Computed values

| Formula | Space group | System | Method | Remark | Result | expt. |
|---|---|---|---|---|---|---|
| gray antimony (Sb) | - | biaxially strained by +1% in the (0001) plane | DFT (PBEsol) | - | lattice constant a 4.370 Å; lattice constant c 10.94 Å; density 6.705 g/cm³; mean distance to the nearest neighbour 2.943 Å; shortest distance from Sb to its first shell of neighbours 2.943 Å; longest distance from Sb to its first shell of neighbours 3.302 Å | unstrained Sb (A7, R-3m): density = 6.62 g/cm³; unstrained Sb (R-3m): a = 4.31, c = 11.279 Å (powder, 298 K) |
| Ge2N4Si | Pm, monoclinic | - | HSE06@PBE | - | calculated band gap 4.4 eV | - |
| AgCsO | Cmcm, orthorhombic | - | MACE-MPA-0+D3(BJ) (machine-learned potential) | - | formation energy -0.8 eV/atom | - |
| BiRbTe2 | P6_3/mmc, hexagonal | - | DFT (PBEsol) | - | elastic Debye temperature 153.5 K | - |
| barium aluminum tantalate | Fm-3m, cubic | - | DFT (PBEsol) | doubtful | hole mass (harmonic mean over directions) 1.191 m_e | - |
| cesium lithium chromate | F-43m, cubic | - | DFT (PBE) | - | calculated smallest direct gap 2.933 eV | - |
| GaInS3 | R3c, rhombohedral | - | r2SCAN meta-GGA | - | lattice constant a 6.386 Å; lattice constant c 17.16 Å; density 4.615 g/cm³; mean distance to the nearest neighbour 2.414 Å; shortest distance from Ga to its first shell of neighbours 2.378 Å; longest distance from Ga to its first shell of neighbours 2.639 Å | - |
| CGa2S | R3m, rhombohedral | -1% [0001] uniaxial strain | DFT (PBE) | - | lowest optical phonon at the zone centre (negative if imaginary) 101.4 cm⁻¹ | - |
| BaGeO3 | P63mc | - | DFT (PBE) | - | volume 15 Å³/atom | - |
| bismuth | Pmma, orthorhombic | Pmma before structural optimization | DFT (PBEsol) | doubtful | density of states within about 0.2 eV of the Fermi level 0.531 states/eV per atom | - |
| INZn2 | - | two-dimensional (2D) nanosheet | DFT (PBE) | doubtful | ionization potential 4.6 eV | - |
| BaIP | Cc, monoclinic | (100) biaxial strain, ε_∥ = +2.4%, ε_⊥ = 0 | HSE06@PBE | - | calculated band gap 0.9 eV | - |
| B2 AgZn | - | - | WC | - | bulk modulus 126 GPa | - |
| cadmium bromide | - | two-dimensional (2D) nanosheet | PBEsol+D3 | without LO-TO splitting | highest zone-center phonon 193 cm-1 | - |
| YSc2N3 | Cmcm | - | r2SCAN meta-GGA | - | volume 13 Å³/atom | - |
| gallium nitride | - | biaxially strained by -2% in the (0001) plane | GFN1-xTB (tight binding) | - | energy relative to the unstrained cell 7.234 meV/atom; mean in-plane stress, positive in tension -4.614 GPa | - |
| C2Ge2Si3Zr | R3m, rhombohedral | under 16 GPa | GFN1-xTB (tight binding) | - | density of states within about 0.2 eV of the Fermi level 0.516 states/eV per atom | - |
| HfTiS4 | P-4m2 | - | MACE-MPA-0 (machine-learned potential) | - | lowest optical phonon at the zone centre (negative if imaginary) 25.71 cm⁻¹ | - |
| SrMnSbF | P4/nmm | +1.5% biaxial strain in the (001) plane | DFT (PBEsol) | - | calculated smallest direct gap 0.612 eV | - |
| SSe3W2 | - | two-dimensional (2D) nanosheet, strained +2.4% along both in-plane axes | DFT (PBEsol) | doubtful | ionization potential 5.2 eV | - |
| Nb2Mo2O11 | R-3m | - | DFT-LDA | doubtful | hole mass (harmonic mean over directions) 2.270 m_e | - |
| Cl6FeSc | - | two-dimensional (2D) nanosheet, strained +1% along both in-plane axes | DFT (PBEsol) | - | ionization potential 7.3 eV | - |
| AlIrRuTi | P4mm, tetragonal | +1% [110] uniaxial strain | r2SCAN meta-GGA | without LO-TO splitting | highest zone-center phonon 413 cm-1 | - |
| strontium selenogallate | Cccm, orthorhombic | - | r2SCAN meta-GGA | - | lattice constant a 6.290 Å; lattice constant b 10.98 Å; lattice constant c 11.04 Å; density 4.733 g/cm³; mean distance to the nearest neighbour 2.530 Å; shortest distance from Ga to its first shell of neighbours 2.401 Å | - |